DFT results

| crystal | symmetry | system | lab value | theory | theoretical band gap [eV] |
|---|---|---|---|---|---|
| trigonal As2Ga2InN | P3m1 | - | - | WC | 0.00 |
| pyrite-type GeO2 | - | at p = 3 GPa | GeO2 (rutile, P42/mnm) at ambient pressure: band gap 4.68 eV (10 K, optical absorption) | LAK | 1.93 |